Within rigid-ion Morse (force field), ordered Mg₀.₅Zn₀.₅O (R3m) (+1% (0001) biaxial strain) is found to have a volume of 12.0 Å³ per atom.
Within MS0, Al₃CuSi₂Y₃ (P6̄2m) (in the unit cell of Y₃CuGa₂Al₃) is found to have a density of states within about 0.2 eV of the Fermi level of 0.450 states/eV per atom.
Within MS2, H₄PtSr (Immm) is found to have a mean electron effective mass of 0.29 electron masses.
Within DFT (r2SCAN), Ga₂PtRh₃ (P2/m) (+3% (001) biaxial strain) (remark: without LO-TO splitting) is found to have a highest zone-center phonon frequency of 244 cm⁻¹.
Within DFT (LDA), CGe₇ (Cm) is found to have a density of states within about 0.2 eV of the Fermi level of 0.073 states/eV per atom.
Within hybrid DFT (HSE06), ordered GeSe₀.₇₅Te₀.₂₅ (Cmmm) is found to have a formation energy of -0.10 eV per atom.
Within DFT (r2SCAN), Cu2HgSiSe4 (I-42m) (-1.5% biaxial strain in the (001) plane) is found to have an energy relative to the unstrained cell of 2.332 meV/atom and a mean in-plane stress, positive in tension of -1.126 GPa.
Within DFT (r2SCAN), Al3BN2P2 (Cm) is found to have a lowest optical phonon at the zone centre (negative if imaginary) of 162.2 cm⁻¹.
Within PET-MAD-S 1.6+D3(BJ) (machine-learned potential), Mg2Cd3S3Se2 (R3m) (-3% biaxial strain in the (0001) plane) is found to have an energy relative to the unstrained cell of 13.42 meV/atom and a mean in-plane stress, positive in tension of -2.912 GPa.
Within vdW-DF2, AuIn₃Ta₄ (P4/mmm) is found to have a density of states within about 0.2 eV of the Fermi level of 0.641 states/eV per atom.
KRb3BeP2 (R3m) was studied in DFT-PBEsol (remark: doubtful), where its mean electronic relative permittivity equals 4.523 and its long-wavelength refractive index (mean over directions) equals 2.127.
Within HISS, PdPt₆Ti (P4/mmm) is found to have a calculated band gap of 0.00 eV.
La2CuC (Immm) was studied in DFT (r2SCAN), where its volume equals 25.6 Å³ per atom.
Within DFT-PBEsol, Br₄Cu₂KTl (I222) is found to have a transverse speed of sound in a polycrystal of 1.010 km/s and an elastic Debye temperature of 109.5 K.
Nb₂NiO₆ (C2/m) was studied in CHGNet 0.3.0 (machine-learned potential), where its lowest optical phonon at the zone centre (negative if imaginary) equals 67.52 cm⁻¹.
AuLiPd₆Pt₄ (I4/mmm) was studied in AM05 (remark: doubtful: it includes the strain energy of another functional's geometry), where its formation energy equals -0.11 eV per atom.
Within PET-OMAD-S (machine-learned potential), O₂Te (Fdd2) is found to have a lowest optical phonon at the zone centre (negative if imaginary) of 140.2 cm⁻¹.
Within DFT-PBEsol, HfSn₂V₂Zr (Cmcm) is found to have a bulk modulus of 136 GPa.
Within hybrid DFT (HSE06), CoNiZr₂ (P2₁/m) is found to have a calculated band gap of 0.00 eV.
Within DFT (r2SCAN), ordered Cs₀.₅K₀.₅Br (R3̄m) is found to have a highest zone-centre vibration of the computed cell of 118.3 cm⁻¹.
Cu₂SeSnTe₃Zn (Cm) ((001) in-plane biaxial strain of +3%, no out-of-plane cell relaxation) was studied in hybrid DFT (HSE06) (remark: doubtful), where its calculated band gap equals 0.45 eV.
Ca₂Cl₆CsNa (R3) was studied in DFT-PBEsol, where its formation energy equals -2.26 eV per atom.
CaHfPt2Sn (I-4m2) (on the lattice of CaTiPt2Sn) was studied in PET-OMat-S (machine-learned potential) (remark: without LO-TO splitting), where its highest zone-center phonon frequency equals 196 cm⁻¹.
Zr2As (I4/mmm) was studied in DFT (LDA), where its volume equals 18.7 Å³ per atom.
Within DFT (r2SCAN), La2YScO6 (P-6m2) is found to have a formation energy of -3.46 eV per atom.
Cd₂Ir (Fm3̄m) (in the unit cell of IrIn₂) was studied in SCAN, where its density of states within about 0.2 eV of the Fermi level equals 0.462 states/eV per atom and its mean Fermi velocity equals 5.851 10⁵ m/s.
Within hybrid DFT (HSE06), Ge₃O₄ (P2₁/c) (uniaxially strained by +0.75% along [001]) is found to have a calculated band gap of 3.23 eV.
AlAs₄B₂Ga (Amm2) was studied in SevenNet-l3i5 (machine-learned potential) (remark: without LO-TO splitting), where its highest zone-center phonon frequency equals 638 cm⁻¹.
Within DFT (r2SCAN), SiTi (Cmcm) is found to have a formation energy of -0.79 eV per atom. As measured, SiTi (Pnma) has a formation enthalpy of -143 kJ/mol (mass spectrometry).
CaGeLi₂S₂Se₂ (Fmm2) was studied in DFT-PBEsol, where its mean electron effective mass equals 0.40 electron masses.
AcLuS3 (Cmcm) (on the lattice of AcLuSe3) was studied in MACE-MPA-0 (machine-learned potential), where its lowest optical phonon at the zone centre (negative if imaginary) equals 35.28 cm⁻¹.
In₃P₂Sb (Cm) was studied in hybrid DFT (HSE06), where its volume equals 28.6 Å³ per atom.